tetragonal WVGe2Si2 (P4mm, tetragonal) was studied in MACE-MPA-0 (machine-learned potential), where its lowest optical-branch frequency at the BZ center (negative for an imaginary mode) equals 102.4 cm^-1.
rhombohedral PbSnSbBi (R3m, rhombohedral) (P = 1.5 GPa) was studied in WC, where its calculated band-gap energy equals 0.00 eV.
An ultrathin sheet of HfVS3Se (using the HfSnS3Se cell parameters) was studied in DFT (LDA) (remark: doubtful), where its electron work function equals 5.97 eV.
CsCl-type CoSi (Pm-3m) was studied in MACE-MPA-0 (machine-learned potential), where its cell volume per atom equals 10.4 Å³ per atom.
Within DFT (LDA), monoclinic Al5Co2MnPtAu (Pm, monoclinic) is found to have a calculated band-gap energy of 0.00 eV.
In experiments on unstrained AgCuS (Pmc21), the volume is 17.63 Å³/atom (120 K, diffraction). Within PET-MAD-S 1.6 (machine-learned potential), AgCuS (P4/nmm) (+3.6% biaxial strain in the (100) plane) is found to have a cell volume per atom of 16.5 Å³ per atom.
Sc2AlP3 (P-6m2) was studied in DFT (PBEsol), where its density of states N(E) averaged over approximately E_F ± 0.2 eV equals 0.191 states/eV per atom.
Within DFT (r2SCAN), monoclinic ordered Si0.5Ge2.5N4 (Pm, monoclinic) (-0.75% [001] uniaxial strain) is found to have a longest center-to-vertex distance in the N coordination polyhedron of 1.866 Å and an avg. transverse strain ε_T of 0.222 %.